{"compound": "Ga2Se3", "space_group": "Pnma", "method": "rev-vdW-DF2", "volume per atom [A^3/atom]": 26.1, "measured": "Ga2Se3 (Cc): volume 24.56 Å³/atom (diffraction)"}
{"compound": "Sn4GeSi3", "space_group": "Cm", "system": "+0.8% biaxial strain in the (001) plane", "method": "SevenNet-0 (machine-learned potential)", "volume per atom [A^3/atom]": 28.2}
{"compound": "RhRu4Ni3", "space_group": "P2/m", "method": "r2SCAN+rVV10", "volume per atom [A^3/atom]": 12.5}
{"compound": "Ca2Cs2H2Cl3F", "space_group": "Fmmm", "method": "PBEsol", "volume per atom [A^3/atom]": 24.6}
{"compound": "Mo2Ba2NO5", "space_group": "P4/mmm", "method": "HSE06", "volume per atom [A^3/atom]": 12.9}
{"compound": "CO2", "space_group": "P42/mnm", "system": "at 1.5 GPa", "method": "LDA", "volume per atom [A^3/atom]": 10.9, "measured": "CO2 (Pa-3) at ambient pressure: volume 14.82 Å³/atom (150 K, diffraction)"}
{"compound": "MgZn6S7", "space_group": "R3m", "method": "r2SCAN", "volume per atom [A^3/atom]": 20.0}
{"compound": "Ca2ZrPt7P3", "space_group": "I-4m2", "method": "r2SCAN", "volume per atom [A^3/atom]": 17.3}
{"compound": "Ag3Pt", "space_group": "Pm-3m", "system": "P = 8 GPa", "method": "r2SCAN", "volume per atom [A^3/atom]": 15.8}
{"compound": "Ga2MgSiAs4", "space_group": "C2", "method": "PBEsol", "volume per atom [A^3/atom]": 23.1}
{"compound": "ordered Cd0.5Zn0.5Te", "space_group": "Pna21", "system": "-1.2% uniaxial strain parallel to [001]", "method": "PET-OMat-S (machine-learned potential)", "volume per atom [A^3/atom]": 32.6}
{"compound": "MgCN2", "space_group": "R-3m", "method": "r2SCAN", "volume per atom [A^3/atom]": 10.9}
{"compound": "Sc2Ti2O7", "space_group": "Fd-3m", "system": "at 4 GPa", "method": "HSE06", "volume per atom [A^3/atom]": 10.5}
{"compound": "Sn4Ag", "space_group": "Ccce", "method": "PBEsol", "volume per atom [A^3/atom]": 25.0}
{"compound": "ordered In0.75Ga0.25P0.75Sb0.25", "space_group": "Cm", "system": "-1.5% uniaxial strain parallel to [010]", "method": "PET-OMAD-S (machine-learned potential)", "volume per atom [A^3/atom]": 25.8}
{"compound": "Al3Ni3PtCo", "space_group": "Amm2", "system": "(010) biaxial strain, ε = +1.5%", "method": "r2SCAN", "volume per atom [A^3/atom]": 12.2}
{"compound": "TiMo2Hf2O10", "space_group": "R3m", "method": "CHGNet 0.3.0 (machine-learned potential)", "volume per atom [A^3/atom]": 10.5}
{"compound": "CuCo2", "space_group": "P-3m1", "method": "MACE-MPA-0 (machine-learned potential)", "volume per atom [A^3/atom]": 11.3}
{"compound": "Pr2O2S", "space_group": "P-3m1", "method": "MACE-MPA-0 (machine-learned potential)", "volume per atom [A^3/atom]": 19.4}
{"compound": "C6F4I2", "space_group": "P21/c", "system": "(001) biaxial strain, ε = +2%", "method": "PET-MAD-S 1.6+D3(BJ) (machine-learned potential)", "volume per atom [A^3/atom]": 17.9, "measured": "unstrained C6F4I2 (P21/c): volume 17.39 Å³/atom (180 K, diffraction)"}
{"compound": "SnRb2Br2I2", "space_group": "I4/mmm", "method": "r2SCAN", "volume per atom [A^3/atom]": 44.1}
{"compound": "PbSnBe2As4", "space_group": "I-4", "system": "P = 1 GPa", "method": "HSE06", "volume per atom [A^3/atom]": 22.2}
{"compound": "La2ZrO2", "space_group": "I4/mmm", "method": "MACE-MPA-0 (machine-learned potential)", "remark": "doubtful: it relaxed to a cell whose proportions differ from the given one's by over 8%", "volume per atom [A^3/atom]": 23.4}
{"compound": "CuFeBa2O4", "space_group": "C2/m", "system": "P = 4.5 GPa", "method": "HISS", "volume per atom [A^3/atom]": 16.2}
{"compound": "ordered GaP0.6As0.4", "space_group": "C2", "system": "(010) biaxial strain, ε = -1%", "method": "GFN1-xTB (tight binding)", "volume per atom [A^3/atom]": 22.8}
{"compound": "SnInCu", "space_group": "R3m", "method": "r2SCAN", "volume per atom [A^3/atom]": 21.5}
{"compound": "B4NPSb2", "space_group": "R3m", "method": "PET-MAD-S 1.6 (machine-learned potential)", "volume per atom [A^3/atom]": 13.7}
{"compound": "TaNbRu2Co2", "space_group": "Imm2", "method": "r2SCAN+rVV10", "volume per atom [A^3/atom]": 13.8}
{"compound": "Ti2CoCuAl4", "space_group": "R-3m", "system": "-1% biaxial strain in the (11-20) plane", "method": "EAM (force field)", "volume per atom [A^3/atom]": 15.9}
{"compound": "Pt4TiSSe9", "space_group": "P3m1", "method": "r2SCAN+rVV10", "volume per atom [A^3/atom]": 21.5}
{"compound": "MoCrP2", "space_group": "P-3m1", "method": "PET-OMat-S (machine-learned potential)", "volume per atom [A^3/atom]": 13.5}
{"compound": "BiCa3O6", "space_group": "R-3", "method": "BLYP", "volume per atom [A^3/atom]": 16.0}